First-principles data

HSE06 run on KCdPdCl6 (C2) finished: calculated lowest direct bandgap = 2.01 eV
HSE06 run on MgCoMn3O8 (R-3m) finished: calculated lowest direct bandgap = 2.60 eV
HSE06 run on Ca6N3Br2F (P-3m1) finished: calculated lowest direct bandgap = 3.30 eV, calculated Eg (with SOC) = 3.30 eV
HSE06 run on C18H12CuN6S4 (P-1) finished: calculated lowest direct bandgap = 2.05 eV
HSE06 run on tetragonal TbSF (P4/nmm) (remark: 4f levels left out) finished: calculated lowest direct bandgap = 2.17 eV
r2SCAN+U run on Ac2ScVO6 (P21/c) finished: calculated lowest direct bandgap = 1.31 eV, calculated Eg (with SOC) = 1.27 eV
GW (G0W0 from r2SCAN) run on rhombohedral Sr3Sc4O9 (R3) finished: calculated lowest direct bandgap = 5.59 eV, Z(VBM) = 0.76, QP renormalization factor Z_CBM = 0.83, calculated Eg (with SOC) = 5.55 eV, calculated min. direct gap (incl. SOC) = 5.59 eV
HSE06 run on monoclinic BaMnAlF7 (C2/c) finished: calculated lowest direct bandgap = 6.15 eV
r²SCAN run on Eu(CH3ON)2(HCO2)3 (C2) finished: calculated lowest direct bandgap = 0.64 eV
HSE06 run on orthorhombic Tl2TeS3 (Pnma) finished: calculated lowest direct bandgap = 1.90 eV, calculated Eg (with SOC) = 1.60 eV, calculated min. direct gap (incl. SOC) = 1.70 eV; vs experiment: smallest direct gap 1.61 eV (UV/Vis/NIR absorption)
HSE06 run on tetragonal Ba3CaSe4 (P4/mmm) finished: calculated lowest direct bandgap = 2.71 eV, calculated Eg (with SOC) = 2.56 eV, calculated min. direct gap (incl. SOC) = 2.56 eV
r²SCAN run on K2F13 (P-1) finished: calculated lowest direct bandgap = 2.07 eV
HSE06 run on rhombohedral KLi2Cu3As2 (R-3m) finished: calculated lowest direct bandgap = 0.89 eV, calculated Eg (with SOC) = 0.76 eV
GW (G0W0 from r2SCAN) run on antifluorite dimagnesium carbide finished: calculated lowest direct bandgap = 2.49 eV, Z(VBM) = 0.75, QP renormalization factor Z_CBM = 0.80
HSE06 run on monoclinic La4PtO7 (C2/m) finished: calculated lowest direct bandgap = 2.71 eV, calculated Eg (with SOC) = 2.01 eV, calculated min. direct gap (incl. SOC) = 2.71 eV
HSE06 run on orthorhombic BaSnO3 (barium stannate) (Pnma) finished: calculated lowest direct bandgap = 4.12 eV, calculated Eg (with SOC) = 4.00 eV, calculated min. direct gap (incl. SOC) = 4.12 eV; vs experiment: BaSnO3 (cubic perovskite, Pm-3m): smallest direct gap 3.57 eV (single crystal, 300 K, STEM-EELS), band gap 2.99 eV (single crystal, 297 K, indirect, optical transmission)
HSE06 run on monoclinic K2Cu2USe4 (C2/m) finished: calculated lowest direct bandgap = 1.69 eV
HSE06 run on rhombohedral BiMgCo3O8 (R-3m) finished: calculated lowest direct bandgap = 1.58 eV, calculated Eg (with SOC) = 1.07 eV, calculated min. direct gap (incl. SOC) = 1.59 eV
HSE06 run on orthorhombic Na5CuO2(CO3) (Pmm2) finished: calculated lowest direct bandgap = 3.25 eV, calculated Eg (with SOC) = 3.24 eV
HSE06 run on C8H7BrO2 (P21) finished: calculated lowest direct bandgap = 4.05 eV, calculated Eg (with SOC) = 3.76 eV
HSE06 run on monoclinic PuTiO3Cl (C2/m) finished: calculated lowest direct bandgap = 2.54 eV
HSE06 run on orthorhombic Gd2SiO4Te (Pbcm) finished: calculated lowest direct bandgap = 2.82 eV, calculated Eg (with SOC) = 2.58 eV
HSE06 run on orthorhombic Ca3Al2N4 (Pnna) finished: calculated lowest direct bandgap = 3.63 eV, calculated Eg (with SOC) = 3.63 eV
HSE06 run on monoclinic MnMoF5 (C2/c) finished: calculated lowest direct bandgap = 3.82 eV
HSE06 run on monoclinic In2ThSnTe4 (P2/m) finished: calculated lowest direct bandgap = 0.62 eV, calculated Eg (with SOC) = 0.54 eV, calculated min. direct gap (incl. SOC) = 0.59 eV
HSE06 run on monoclinic InVSbO6 (C2/c) finished: calculated lowest direct bandgap = 2.77 eV, calculated Eg (with SOC) = 2.67 eV
HSE06 run on rhombohedral Na2TlPuI6 (R3) finished: calculated lowest direct bandgap = 2.66 eV
r2SCAN+rVV10 run on tetragonal Fr5AgCl4 (I4/mmm) finished: calculated lowest direct bandgap = 1.22 eV, calculated Eg (with SOC) = 1.20 eV, calculated min. direct gap (incl. SOC) = 1.20 eV
r2SCAN+rVV10 run on MoO(AsF6)F3 (P21/c) finished: calculated lowest direct bandgap = 3.98 eV
HSE06 run on tetragonal SrHg4F10 (I4/m) finished: calculated lowest direct bandgap = 3.49 eV, calculated Eg (with SOC) = 3.20 eV, calculated min. direct gap (incl. SOC) = 3.20 eV
HSE06 run on Ag3PdF6 (P21/c) finished: calculated lowest direct bandgap = 1.83 eV
HSE06 run on tetragonal CaSnSi4O10 (P4/ncc) finished: calculated lowest direct bandgap = 4.68 eV, calculated Eg (with SOC) = 4.65 eV, calculated min. direct gap (incl. SOC) = 4.67 eV